{"formula": "RbK4CuO2Te", "sg": "P4/mmm, No. 123", "xc": "vdW-DF-cx", "V/N [A^3/atom]": 29.4}
{"formula": "In4P3N", "sg": "R3m, No. 160", "xc": "PET-OMat-S (machine-learned potential)", "V/N [A^3/atom]": 23.7}
{"formula": "BaRaCaSeO6", "sg": "F-43m, No. 216", "xc": "DFT (PBEsol)", "V/N [A^3/atom]": 13.9}
{"formula": "1T-TaSe2", "sg": "P-3m1", "xc": "HSE06+D3(BJ)", "V/N [A^3/atom]": 20.2, "experimental value": "TaSe2 (P63/mmc): volume 21.67 Å³/atom (diffraction)"}
{"formula": "Ca3NSb", "sg": "P63/mmc, No. 194", "xc": "DFT (PBEsol)", "V/N [A^3/atom]": 23.4, "experimental value": "Ca3NSb (Pm-3m): volume 22.87 Å³/atom (diffraction)"}
{"formula": "Cd4SnS5", "sg": "I4/mmm, No. 139", "case": "at a pressure of 1 GPa", "xc": "PET-OMAD-S (machine-learned potential)", "V/N [A^3/atom]": 20.1}
{"formula": "NiAuIn", "sg": "Imma, No. 74", "case": "[010] axis strained uniaxially by +2%", "xc": "BLYP", "V/N [A^3/atom]": 20.5}
{"formula": "Hf3TaCN3", "sg": "Pm-3m, No. 221", "xc": "PET-OMAD-S (machine-learned potential)", "V/N [A^3/atom]": 11.3}